First-principles data

Crystal	Symmetry	System	Functional	Remark	Result	lab value
ScTaC2	R-3m	-	DFT-PBE	-	stiffness matrix element C33 448.9 GPa; stiffness matrix element C44 179.3 GPa	-
tetragonal perovskite BaTiO$_{3}$	-	+1% uniaxial strain along [001]	GW (G₀W₀@LDA)	-	calculated smallest valence-to-conduction band gap at the same k-point 4.002 eV	unstrained BaTiO3 (tetragonal, P4mm): smallest direct gap = 3.05 eV (single crystal, 298 K, from k^2 extrapolation, optical absorption edge)
ordered Mg$_{0.5}$Zn$_{0.5}$O	P3m1	-	rSCAN	-	calculated smallest valence-to-conduction band gap at the same k-point 2.324 eV	Mg0.5Zn0.5O (alloy, P63mc): band gap = 4.5 eV (film)
CuO	P42/mmc	+0.75% uniaxial strain along [001]	DFT-PBE	-	density of states within about 0.2 eV of the Fermi energy 0.569 states/eV per atom; average v$_{F}$ 2.894 10⁵ m/s; elastic strain energy 0.429 meV per atom; axial stress under uniaxial loading (tensile positive) 1.707 GPa	-
Hf1 O4 Si1	P2$_{1}$/c	-	TASK	doubtful	conduction-band effective mass 1.34 mₑ	-
CdCu2O3	P3m1	+0.8% biaxial strain in the (0001) plane	DFT-PBEsol	doubtful	net spin moment 0.08 μB/atom	-
Cu1 Ti1	P$\bar{6}$m2	-	DFT-PBEsol	-	lowest optical phonon frequency at Γ (imaginary shown as negative) 120.2 1/cm	-
Al2 Au3 Cu2 Pd2	P3m1	-	SevenNet-0 (machine-learned potential)	-	mean atomic volume 15.3 Å^3/atom	-
Sc7AlN8	Fmm2	-	hybrid DFT (HSE06)	-	calculated E$_{gap}$ 1.68 eV	-
Hg3 S1 Se1 Te1	P3m1	on the lattice of Cd3SSeTe	DFT-PBE	-	lowest optical phonon frequency at Γ (imaginary shown as negative) 16.11 1/cm	-
ordered ScIn$_{0.5}$Al$_{0.5}$O$_{3}$	R3	-	DFT-PBEsol	doubtful	hole conductivity effective mass (directional harmonic mean) 1.767 mₑ	-
N1 P1 Sr2 Tl2	Pmmm	at 2 GPa	PET-OMat-S (machine-learned potential)	-	mean atomic volume 27.5 Å^3/atom	-